Calculated properties

formula & symmetry & case & method & result & measured \\
\hline
rocksalt CsF & No. 225 & under uniaxial strain of +1.6% in the [001] direction & r²SCAN & calculated density 4.593 g/cm^3; average nearest-neighbor distance 2.998 Å; minimum first-shell coordination distance d_min of F 2.998 Å; maximum first-shell bond length around fluorine 3.055 Å; mean lateral strain ε_lat -0.304 % & unstrained CsF (Fm-3m): density 4.64 g/cm³ (single crystal) \\
Tl2PtBr5F & I4mm & - & SevenNet-0 (machine-learned potential) & lowest q = 0 optical phonon frequency ν_opt (minus sign if imaginary) -25.32 cm^-1 & - \\
MgAlBF8 & Cm & - & r2SCAN+D3(BJ) & highest Γ-point phonon frequency of the simulation cell 1167 cm^-1 & - \\
Ga₂HgSe₂Te₂ & No. 5 & - & GGA-PBEsol & lowest q = 0 optical phonon frequency ν_opt (minus sign if imaginary) 40.89 cm^-1 & - \\
La₂MgSiO₆ & No. 87 & - & HSE06 & formation energy per atom -3.33 eV atom⁻¹ & - \\
theta-TaN & P-6m2 & - & WC & DOS within ~0.4 eV of EF 0.064 states/eV per atom & - \\
AlZr₂Sc & No. 123 & - & GGA-PBEsol & basal-plane resistivity scaling figure of merit (ρ0λ) 15.74 10⁻¹⁶ Ω m²; ρ × λ parallel to the c axis 14.59 10⁻¹⁶ Ω m²; Poisson's ratio (Voigt–Reuss–Hill average) 0.268; longitudinal sound velocity vl (polycrystalline) 5.554 km s⁻¹; transverse sound velocity vt of the polycrystalline aggregate 3.127 km s⁻¹; elastic-constant Debye temperature TD 379.9 K & - \\
CdBa₂H₆ & No. 225 & fixed Ba₂MgH₆ cell & r²SCAN & lowest q = 0 optical phonon frequency ν_opt (minus sign if imaginary) 98.58 cm^-1; average high-frequency dielectric constant 5.112; long-wavelength refractive index n∞ averaged over polarisation directions 2.261; optical anisotropy Δn (ne − no) 0.000 & - \\
alpha-PbO & - & under uniaxial strain of +1.6% in the [100] direction & r2SCAN+rVV10 & c-axis length 5.010 Å; calculated density 9.347 g/cm^3; average nearest-neighbor distance 2.306 Å; minimum first-shell coordination distance d_min of O 2.306 Å; maximum first-shell bond length around oxygen 2.325 Å; mean lateral strain ε_lat -0.800 % & unstrained PbO (P4/nmm): a = 3.967, c = 4.994 Å (30 K, diffraction); unstrained PbO (α, P4/nmm): density 9.13 g/cm³ \\
W₈TaZr & No. 2 & - & GGA-PBEsol & bulk modulus B0 278 GPa & - \\
TaAu₃Se₂Te₂ & No. 35 & - & r²SCAN & calculated minimum direct band gap 1.421 eV & - \\
Ga₂CuPd & No. 225 & - & GGA-PBEsol & direction-averaged ρλ 10.30 10⁻¹⁶ Ω m² & - \\
LuLi₂O₆I & No. 148 & at 8 GPa & GGA-PBEsol & static dielectric constant κ 13.4 & - \\
SnPbGe2Si8 & P1 & +1.2% biaxial strain in the (010) plane & HSE06 & calculated minimum direct band gap 1.006 eV; strain energy 3.449 meV/atom; average in-plane stress (tensile positive) 1.985 GPa & - \\
LaKS₂ & No. 166 & - & HSE06 & cell volume per atom 29.2 Å³/atom & volume 28.79 Å³/atom (300 K, diffraction) \\
ZnCdCs₂F₆ & No. 225 & - & GGA-PBEsol & cell volume per atom 16.2 Å³/atom & - \\